{"formula": "cubic CuAlCr4S8", "sg": "F-43m, No. 216", "case": "biaxially strained by -0.75% in the (001) plane", "xc": "r²SCAN", "net magnetization [μB per atom]": 0.86}
{"formula": "K3Co2F9", "sg": "P63/mmc", "xc": "PBE+U", "net magnetization [μB per atom]": 0.57}
{"formula": "HfVS4", "case": "free-standing 2D crystal", "xc": "r²SCAN", "net magnetization [μB per atom]": 0.17}
{"formula": "Cs4V2O7", "sg": "P63/mmc", "xc": "r²SCAN", "net magnetization [μB per atom]": 0.00}
{"formula": "cubic Eu3Cu3Bi4", "sg": "I-43d, No. 220", "xc": "PBE+U", "net magnetization [μB per atom]": 0.00}
{"formula": "trigonal Ba3TiV2O9", "sg": "P-3m1, No. 164", "xc": "PBE+U", "net magnetization [μB per atom]": 0.13}
{"formula": "monoclinic HfV3Si3Ge", "sg": "Pm, No. 6", "xc": "GGA-PBE", "net magnetization [μB per atom]": 0.12}
{"formula": "cubic Mn3SnC", "sg": "Pm-3m, No. 221", "case": "biaxially strained by +2.4% in the (111) plane", "xc": "WC", "net magnetization [μB per atom]": 0.63, "measured": "unstrained Mn3SnC (cubic antiperovskite, Pm-3m): saturation moment per atom 0.234 μB (powder, 5 K, SQUID magnetization)"}
{"formula": "cubic spinel cobalt ferrite", "xc": "r²SCAN", "net magnetization [μB per atom]": 0.99, "measured": "saturation moment per atom 0.529 μB (spinel)"}
{"formula": "Li2MnF6", "sg": "P-3m1", "xc": "PBE+U", "net magnetization [μB per atom]": 0.33}
{"formula": "monoclinic Na2VAlO4", "sg": "C2/m, No. 12", "case": "FM state", "xc": "GGA-PBE", "net magnetization [μB per atom]": 0.25}
{"formula": "tetragonal Zr9Fe2Sb4", "sg": "P4/mbm, No. 127", "xc": "GGA-PBE", "net magnetization [μB per atom]": 0.00}